DFT results

[r2SCAN+rVV10] CsAgSiTe₃ in P2₁3: volume per atom = 37.1 Å^3/atom
[r2SCAN meta-GGA] Pd₃Si₂ in Cmcm: volume per atom = 14.7 Å^3/atom
[r2SCAN+U] FeAsO₄ in Pbcn: volume per atom = 9.9 Å^3/atom [measured: FeAsO4 (P21/c): volume 12.36 Å³/atom (diffraction)]
[r2SCAN meta-GGA] Ca₃Au₄ in R3̄: volume per atom = 23.2 Å^3/atom
[r2SCAN meta-GGA] La₅Rh₃ in Pnma: volume per atom = 27.9 Å^3/atom
[r2SCAN+rVV10] PbHgTi₂O₆ in P4₂/nmc: volume per atom = 11.7 Å^3/atom
[r2SCAN+U] ZrNb2V2O6 in Cmcm: volume per atom = 11.3 Å^3/atom
[r2SCAN meta-GGA] Be2GeO4 in R-3: volume per atom = 9.5 Å^3/atom
[r2SCAN meta-GGA] TiNbC2 in I41/amd: volume per atom = 10.7 Å^3/atom
[r2SCAN meta-GGA] Si₂Se₃ in P3̄1m: volume per atom = 28.0 Å^3/atom
[r2SCAN meta-GGA] Ca₃Pd in Pnma: volume per atom = 31.5 Å^3/atom
[r2SCAN+U] NaVO₃ in Pm: volume per atom = 11.7 Å^3/atom [measured: NaVO3 (Cc): volume 13.74 Å³/atom (diffraction)]
[r2SCAN meta-GGA] ScMoC₂ in Cm, treated as non-magnetic: volume per atom = 11.1 Å^3/atom
[HSE06+D3] SiBS3 in Cmc21: volume per atom = 15.4 Å^3/atom
[r2SCAN+U] Ni₄SiO₇ in P6₃: volume per atom = 9.9 Å^3/atom
[r2SCAN meta-GGA] Li₂MgHf₆Zr₃N₁₂ in P3̄m1: volume per atom = 11.3 Å^3/atom
[r2SCAN meta-GGA] InN in Pa3̄: volume per atom = 14.5 Å^3/atom [measured: InN (P63mc): volume 15.39 Å³/atom (diffraction)]
[r2SCAN+rVV10] Rb₄Te₃S₃ in P1: volume per atom = 34.0 Å^3/atom
[revTPSS] ZrRuTe in F-43m: volume per atom = 20.4 Å^3/atom
[r2SCAN meta-GGA] PaSn₄ in I4/m: volume per atom = 25.7 Å^3/atom
[HSE06 hybrid DFT] La₃AlO₆ in Cmc2₁: volume per atom = 15.5 Å^3/atom
[HSE06+D3] hexachlorobenzene (C₆Cl₆): volume per atom = 18.6 Å^3/atom
[r2SCAN meta-GGA] HfTa2Nb in F-43m: volume per atom = 18.8 Å^3/atom
[r2SCAN+rVV10] In₄TeSe₂ in Pnnm: volume per atom = 29.0 Å^3/atom